Simulation summary

rev-vdW-DF2 predicts that monoclinic Bi$_{4}$Se$_{2}$S (C2/m, monoclinic) has a near-Fermi-level density of states (DOS, window half-width ≈ 0.4 eV) of 0.172 states/eV per atom.

r²SCAN predicts that a neutral Li vacancy in cubic Na$_{2}$LiRhH$_{6}$ (Fm-3m, cubic) (40-site supercell) has a total spin moment m$_{s}$ of the cell of 0.998 μ_B and a maximum local spin moment of 0.066 μ_B.

HSE gives the monoclinic Rb$_{2}$Cd$_{2}$OSe$_{2}$(0 1 0) surface (C2/m, monoclinic) (8.5 Å thick film) an ionization energy of 5.0 eV.

r2SCAN+rVV10 gives tetragonal Mg$_{7}$NiO$_{8}$ (P4/mmm, tetragonal) a maximum local spin moment of 1.692 μ_B.

HSE predicts that Si incorporated on the O sublattice in cubic perovskite SrTiO$_{3}$ (substituted fraction x = 1/24) (remark: doubtful) has a calculated largest gap near E$_{F}$ of 1.292 eV. In the lab, undoped SrTiO3 (Pm-3m) shows a band gap of 3.2 eV (powder, photoelectrochemical photocurrent spectrum).

GGA-PBEsol gives the monoclinic Cs$_{2}$K$_{2}$OsO$_{4}$(0 1 0) surface (C2/m, monoclinic) (6.4 Å thick film) an ionization energy of 1.4 eV.

r²SCAN predicts that a neutral Cu interstitial in rhombohedral Cs$_{2}$Cu$_{3}$HfF$_{12}$ (R-3m, rhombohedral) (36-site supercell) (remark: not the ground state) has a calculated HOMO-LUMO gap of 0.000 eV.

GGA-PBEsol predicts that monoclinic Ag$_{2}$In$_{3}$ (C2/m, monoclinic) has a ΔE$_{f}$ of 0.0 eV/atom.

HSE12s predicts that the monoclinic CaY$_{3}$Zr$_{2}$N$_{6}$(1 0 0) surface (C2/m, monoclinic) (21.3 Å thick film) has a near-Fermi-level density of states (DOS, window half-width ≈ 0.2 eV) of 0.122 states/eV per atom.

HSE predicts that Ag substituting for Ni (next to 6 Al and 7 Ni) in Ni5Al3 (Cmmm) (1 in 20) has a substitution energy of 1.7 eV.

GGA-PBEsol gives the hexagonal LaIrSn(10-10) surface (P-62m, hexagonal) (19.3 Å thick film) a near-Fermi-level density of states (DOS, window half-width ≈ 0.2 eV) of 0.700 states/eV per atom.

HISS predicts that an isolated sheet of monoclinic B$_{7}$N$_{4}$P$_{3}$ (Cm, monoclinic) (2L) (remark: doubtful) has an ionization energy of 5.2 eV.

PET-MAD-S 1.6+D3(BJ) (machine-learned potential) gives monoclinic Po$_{2}$As$_{2}$Se (C2/m, monoclinic) a cell volume per atom of 27 Å³ per atom.

GGA-PBEsol gives trigonal CsRbMgCrH$_{6}$ (P3m1, trigonal) a ΔE$_{f}$ of -0.2 eV/atom.

r²SCAN gives orthorhombic MnFeZnAl (Pmmm, orthorhombic) a cell volume per atom of 13 Å³ per atom.

GGA-PBEsol gives monoclinic RbHS (P2$_{1}$/m, monoclinic) a cell volume per atom of 25 Å³ per atom.

MACE-MPA-0 (machine-learned potential) gives a neutral S vacancy (site 1 of 3) in Ba3Nb2S7 (I4/mmm) (24-atom cell, from the pure elements) a formation energy E$_{f}$ of 1.8 eV.

r²SCAN predicts that neutral antisite Mg on the Zn sublattice (site 3 of 5) in monoclinic MgZn$_{5}$S$_{5}$Se (Cm, monoclinic) (36-site supercell) has a calculated largest gap near E$_{F}$ of 2.701 eV and a calculated HOMO-LUMO gap of 2.701 eV.

HSE predicts that Mg5Zr2Ta2 (Immm) has a v$_{t}$ (polycrystal) of 2.875 km s⁻¹ and a Debye temperature from elastic constants of 341.0 K.

r2SCAN+D3(BJ) predicts that monoclinic VSn$_{2}$TaSe$_{8}$ (P2/m, monoclinic) has a net magnetic moment μ of 0.1 Bohr magnetons per atom.

r²SCAN gives monoclinic Ni$_{2}$AgSn$_{4}$ (C2/m, monoclinic) a c-axis length of 9.263 Å, a D$_{calc}$ of 8.377 g/cc, a mean distance to the closest neighbouring atom of 2.635 Å and a mean Ag–neighbor distance (8 nearest neighbors) of 2.849 Å.

DFT-LDA gives the trigonal MgCd$_{2}$Se$_{3}$(11-20) surface (P-3m1, trigonal) (7.9 Å thick film) an electron affinity of 5.1 eV.

r²SCAN predicts that In incorporated on the Pd sublattice in monoclinic MgPt$_{5}$Pd$_{2}$ (C2/m, monoclinic) (substituted fraction x = 1/8) has a cell length a of 5.547 Å, a unit cell dimension b of 5.547 Å, a c-axis length of 8.395 Å, an average of the 12 shortest interatomic distances from the doping site of 2.816 Å and a ΔV$_{atom}$/V$_{atom}$ of 0.915 %.

HSE predicts that Mg incorporated on the Be sublattice in orthorhombic CsBeCuS$_{2}$ (Cmme, orthorhombic) (substituted fraction x = 1/8) (remark: doubtful: it includes the strain energy of another functional's geometry) has a substitution energy of -0.7 eV.